At the PET-OMat-S (machine-learned potential) level, trigonal SnTi2Sr2BaO9 [P3m1] (+1% biaxial strain in the (11-20) plane) shows an E(ε) − E(0) of 2.090 meV per atom and an average in-plane normal stress (+ tensile, − compressive) of 2.441 GPa.

At the PET-OMat-S (machine-learned potential) level, CdHgSTe [P3m1] (-1% biaxial strain in the (0001) plane) (remark: without LO-TO splitting) shows a top zone-centre optical mode of 243 1/cm.

According to PET-OMAD-S (machine-learned potential), tetragonal PbZrBa2O6 [P4/mmm] (P4/mmm order with 33% unlike pairs) has an energy relative to the Fm-3m ordering of 16.34 meV per atom.

According to PBEsol, CoPt4Al7 [P2/m] (at 4 GPa) has a mean atomic volume of 16 A^3/atom.

At the PBE level, orthorhombic Sn3SiO8 [Cmmm] (+3% biaxial strain in the (100) plane) (remark: doubtful) shows an E(ε) − E(0) of 27.92 meV per atom.

According to CHGNet 0.3.0 (machine-learned potential), cubic Co4CdCaO8 [F-43m] has a mean atomic volume of 11 A^3/atom.

According to r2SCAN, monoclinic SnGeSiS6 [Cc] has a mean atomic volume of 25 A^3/atom.

According to PET-OMat-S (machine-learned potential), tetragonal Al9CuAg2 [P4/mmm] has a bulk modulus of 78 GPa.

At the r2SCAN level, HgZn7SeTe7 [Pm] (+2% uniaxial strain along [001], other dimensions held) shows a calculated direct band gap of 0.885 eV.

According to r2SCAN, tetragonal Cd4CBr4 [I4/mmm] has a theoretical density of 6.571 g/cm^3, an average nearest-neighbor distance of 2.671 Å, a lattice parameter along the a axis of 4.937 Å, a lattice parameter c of 16.20 Å and a mean distance d_avg of the 4 nearest atoms from the Br site of 2.990 Å.

According to PBEsol, monoclinic AlGa2InP4 [Cm] (+4.5% shear strain between [010] and [001]) has an E(ε) − E(0) of 5.971 meV per atom and a shearing stress (τ) of 1.981 GPa.

At the r2SCAN+rVV10 level, L12 PdFe3 [Pm-3m] shows a magnetization M of 2.2 Bohr magnetons per atom.

According to PBE+D3(BJ), rhombohedral In4Se3S [R3m] (-2.4% biaxial strain in the (0001) plane) has a harmonic mean of the directional hole effective masses of 0.194 m0 and an average in-plane normal stress (+ tensile, − compressive) of -1.962 GPa.

At the PET-MAD-S 1.6 (machine-learned potential) level, skutterudite Ru4LaP12 (-0.5% uniaxial strain along [001]) shows a mean atomic volume of 16 A^3/atom.

At the PBE+D4 level, trigonal ZnCd2Cl6 [P-3m1] (remark: doubtful) shows a harmonic mean of the directional hole effective masses of 1.660 m0.

According to LAK, CdGeBi2 [P-4m2] has a density of electronic states g(E) within roughly 0.2 eV on either side of the Fermi level of 0.422 states/eV per atom.

At the MACE-MPA-0 (machine-learned potential) level, Au2PbP2 [Cmcm] (remark: without LO-TO splitting) shows a top zone-centre optical mode of 427 1/cm.

According to HSE06@PBE, LiPF6 [R-3] has a calculated VBM–CBM gap of 10.4 eV.

At the LDA level, Hg2SSe [P4/mmm] shows a calculated VBM–CBM gap of 0.0 eV.

At the HSE06 level, wurtzite magnesium oxide [P63mc] (+3% biaxial strain in the (11-20) plane) shows a calculated VBM–CBM gap of 5.0 eV. Measurements on unstrained MgO (Fm-3m) find a band gap of 7.77 eV.

According to MACE-MPA-0 (machine-learned potential), NiAs-type molybdenum mononitride [P63/mmc] (+1% uniaxial strain along [0001], other dimensions held) has an E(ε) − E(0) of 1.425 meV per atom and a uniaxial stress σ (positive in tension) of 4.461 GPa.

According to r2SCAN, rock-salt sodium iodide has a melting temperature of 827.1 K. In experiments on NaI (Fm-3m), the melting point is 651 °C (thallium-activated).

According to LDA, trigonal palladium disulfide (PdS2) [P-3m1] (remark: doubtful) has a Fermi-surface average of v_F of 4.429 10⁵ m/s.

According to PBEsol, a nanosheet of indium monosulfide (InS) (-0.75% biaxial strain in its plane) has an electron affinity of 4.4 eV.

At the PBE level, tetragonal indium monoselenide (InSe) [I4/mcm] (on the lattice of InTe) shows a frequency of the lowest Γ-point optical mode (negative values denote imaginary frequencies) of -39.11 1/cm.

At the r2SCAN level, SrPbTi2O6 [P4/mmm] (-0.75% biaxial strain in the (001) plane) (remark: doubtful) shows a harmonic mean of the directional hole effective masses of 1.395 m0.

At the PBE level, orthorhombic VRb7PAs3 [Pmn21] shows a magnetization M of 0.0 Bohr magnetons per atom.

At the HSE06@PBE level, Cs2ZrI6 [Fm-3m] shows a calculated VBM–CBM gap of 2.9 eV.

According to PBE+U, rhombohedral Co3Hg3B4O12 [R3] has a largest single-site spin moment (m_max) of 2.720 Bohr magnetons.

At the rev-vdW-DF2 level, NaCl-type tin monosulfide shows a bulk modulus of 57 GPa. In experiments on SnS (alpha), the bulk modulus is 36.6 GPa.

According to PBEsol, rock-salt AgBr [Fm-3m] has a bulk modulus of 52 GPa. As measured, it has a bulk modulus of 40.5 GPa (300 K).

At the optB88-vdW level, Co3Fe [Pm-3m] shows a magnetization M of 1.8 Bohr magnetons per atom.